According to DFT-LDA, NbTi (Pm-3m) has a cell volume per atom of 16 A^3/atom.
According to r2SCAN+rVV10, SnSi5 (P21/m) has a harmonic average of the effective mass of holes over crystal directions of 0.241 m_e.
At the HSE level, InAlZnO4 (R3m) shows a computed Eg of 3.6 eV.
At the DFT-LDA level, BiVC2 (P63mc) (+2.4% biaxial strain in the (0001) plane, other dimensions held) shows an E_strained − E_unstrained of 18.57 meV/atom and a mean in-plane normal stress in the tension-positive convention of 7.109 GPa.
At the PBE+D3(BJ) level, InTaS2Se2 (Pm) (remark: doubtful: the gap is so narrow that the bands may be crossed or inverted) shows a computed Eg of 0.0 eV.
In the lab, LaSn3 (Pm-3m) shows a volume of 27.34 Å³/atom (diffraction). At the PBE+D3 level, L12 lanthanum tristannide shows a cell volume per atom of 27 A^3/atom.
According to PBE+U, SrSb2Cr2O8 (R-3) has a largest on-site spin moment of 2.940 μB.
At the GFN1-xTB (tight binding) level, CSi5 (I-4m2) shows a B0 of 114 GPa.
According to GGA-PBEsol, Ba2LaAg3O6 (P4/mmm) (+1.5% biaxial strain in the (110) plane) (remark: doubtful) has a N(E) within ~0.4 eV of EF of 0.136 states/eV per atom.
According to r2SCAN+rVV10, In9Ga3Se6TeS5 (P31m) (-2% biaxial strain in the (0001) plane) has a computed minimum direct band gap of 1.358 eV.
At the GGA-PBEsol level, LiHNb2O6 (R3) shows a cell volume per atom of 10 A^3/atom.
According to GGA-PBE, Hf2Zr3CN4 (I4mm) (+2% uniaxial strain along [110], other dimensions held) has a mean distance to the closest neighbouring atom of 2.276 angstrom, a smallest first-neighbour distance of zirconium of 2.293 angstrom and a longest center-to-vertex distance in the Zr coordination polyhedron of 2.357 angstrom.